{"formula": "Y5PAs4", "sg": "Immm", "case": "+2.4% biaxial strain in the (001) plane", "xc": "vdW-DF-cx", "DOS near EF (about ±0.2 eV) [states/eV per atom]": 0.108}
{"formula": "Ru-Co compound Ru3Co5", "sg": "Pmm2", "xc": "PBEsol", "total magnetic moment per atom [Bohr magnetons per atom]": 0.6}
{"formula": "V2FeCo", "sg": "P4/mmm", "xc": "rMS-RPBEl", "remark": "doubtful: it includes the strain energy of another functional's geometry", "E_form [eV per atom]": -0.1}
{"formula": "CaPb2Te2Se", "sg": "Immm", "xc": "PET-OMat-S (machine-learned potential)", "bulk modulus [GPa]": 41}
{"formula": "Ba8Sn3GeP8", "sg": "P1", "case": "-0.8% biaxial strain in the (001) plane", "xc": "PET-OMat-S (machine-learned potential)", "cell volume per atom [A^3/atom]": 32}
{"formula": "Cu-Pt-Al compound Cu2PtAl3", "sg": "P4/mmm", "xc": "r²SCAN", "E_form [eV per atom]": -0.5}
{"formula": "Cu3Al2GaSe6", "sg": "C2", "xc": "PET-OMat-S+D3(BJ) (machine-learned potential)", "bulk modulus [GPa]": 38}
{"formula": "Al7N2P5", "sg": "I-4m2", "xc": "r²SCAN", "onset of the high-absorption region (α ≥ 10/μm) [eV]": 3.123, "reflectivity at 589 nm [%]": 25.13, "RI at 589 nm": 3.008, "RI at 193 nm": 2.102, "imaginary refractive index (193 nm)": 2.809}
{"formula": "Ta-Ga-Al compound Ta4Ga3Al", "sg": "Pmm2", "case": "+0.5% uniaxial strain along [001]", "xc": "r²SCAN", "cell volume per atom [A^3/atom]": 16}
{"formula": "C12H8O4S4", "sg": "C222_1", "case": "+2.4% biaxial strain in the (001) plane, other dimensions held", "xc": "r2SCAN+D3(BJ)", "theoretical Eg (direct) [eV]": 1.769}
{"formula": "beryllium cadmium mercury selenide (Be6CdHgSe8)", "sg": "F-43m", "xc": "r²SCAN", "onset of the high-absorption region (α ≥ 10/μm) [eV]": 3.345, "reflectivity at 589 nm [%]": 21.91, "RI at 589 nm": 2.760, "imaginary refractive index (589 nm)": 0.008, "RI at 193 nm": 2.912, "imaginary refractive index (193 nm)": 2.282}
{"formula": "UBi2O6", "sg": "P-3m1", "case": "+3% biaxial strain in the (0001) plane", "xc": "r²SCAN", "lowest optical phonon frequency at Γ (imaginary shown as negative) [cm⁻¹]": 57.33, "relative permittivity εr (electronic contribution, averaged over directions)": 7.036, "n_avg (long-wavelength limit, mean over directions)": 2.653, "optical birefringence (extraordinary minus ordinary)": -0.084}
{"formula": "Np-Tl compound Np3Tl", "sg": "Pm-3m", "xc": "r²SCAN", "cell volume per atom [A^3/atom]": 27, "expt.": "volume = 26.16 Å³/atom (diffraction)"}
{"formula": "beryllium copper tin selenide (BeCu2SnSe4)", "sg": "Ama2", "xc": "HSE06", "DOS near EF (about ±0.4 eV) [states/eV per atom]": 0.165}
{"formula": "MgSbS2I", "sg": "C2/m", "xc": "r2SCAN+D3(BJ)", "remark": "doubtful: it includes the strain energy of another functional's geometry", "E_form [eV per atom]": -1.0}
{"formula": "BaCo2Ge", "sg": "P63/mmc", "case": "at 1.5 GPa", "xc": "HSE06", "DOS near EF (about ±0.2 eV) [states/eV per atom]": 0.260, "near-EF spin polarization [%]": -24.42, "maximum spin magnetic moment on a single atom [Bohr magnetons]": 1.932}
{"formula": "Ca3InNSb2", "sg": "Immm", "xc": "MS1", "DOS near EF (about ±0.2 eV) [states/eV per atom]": 0.109}
{"formula": "Sn2PtS3Se3", "sg": "P3m1", "case": "-0.8% biaxial strain in the (0001) plane", "xc": "rev-vdW-DF2", "cell volume per atom [A^3/atom]": 23}
{"formula": "Ta-Re-Mo compound Ta2Re4Mo", "sg": "C2/m", "xc": "MACE-MPA-0 (machine-learned potential)", "cell volume per atom [A^3/atom]": 16}
{"formula": "wurtzite ZnTe", "sg": "P6_3mc", "xc": "AM05", "cell volume per atom [A^3/atom]": 28, "expt.": "volume = 27.59 Å³/atom (diffraction)"}
{"formula": "Sr6TeS4Se", "sg": "C2/m", "case": "at 2 GPa", "xc": "SCAN+rVV10", "hole effective mass (harmonic mean over directions) [m0]": 0.519}
{"formula": "MnFe5PtCo", "sg": "Amm2", "case": "at 5 GPa", "xc": "WC", "DOS near EF (about ±0.2 eV) [states/eV per atom]": 0.924, "near-EF spin polarization [%]": 9.52, "maximum spin magnetic moment on a single atom [Bohr magnetons]": 2.615}
{"formula": "C24H16S2", "sg": "P2_1/c", "xc": "rVV10", "hole effective mass (harmonic mean over directions) [m0]": 2.186}
{"formula": "Ce2NOCl", "sg": "P3m1", "case": "P3m1 order with 50% unlike pairs", "xc": "PET-OMat-S (machine-learned potential)", "cell volume per atom [A^3/atom]": 20}
{"formula": "CuBC4N4", "sg": "P-43m", "xc": "PBEsol+DMFT", "theoretical bandgap [eV]": 5.7}
{"formula": "tin selenide (Sn4Se5)", "sg": "I4/m", "case": "+4.5% shear strain between [100] and [001]", "xc": "revTPSS", "DOS near EF (about ±0.2 eV) [states/eV per atom]": 0.497}
{"formula": "calcium iron nitride (Ca2FeN2)", "sg": "C2/m", "xc": "HSE06", "remark": "not the ground state; doubtful", "theoretical bandgap [eV]": 0.5}
{"formula": "C22H12N2O2S", "sg": "P-1", "xc": "r2SCAN+D3(BJ)", "remark": "doubtful", "hole effective mass (harmonic mean over directions) [m0]": 5.967}
{"formula": "Mg-Pd-Au compound MgPdAu6", "sg": "I4/mmm", "xc": "PET-OMat-S (machine-learned potential)", "lowest optical phonon frequency at Γ (imaginary shown as negative) [cm⁻¹]": 49.24}
{"formula": "β-acetonitrile (C2H3N)", "case": "at 4 GPa", "xc": "TASK", "electron effective mass m* [m0]": 1.02}
{"formula": "tantalum tungsten selenide (TaW3Se8)", "sg": "P-6m2", "case": "+0.8% biaxial strain in the (0001) plane", "xc": "GFN1-xTB (tight binding)", "cell volume per atom [A^3/atom]": 19}
{"formula": "Y2Si2O7", "sg": "P21/m", "case": "+2% biaxial strain in the (001) plane", "xc": "r²SCAN", "strain energy [meV/atom]": 6.849, "mean in-plane stress (negative in compression) [GPa]": 4.420}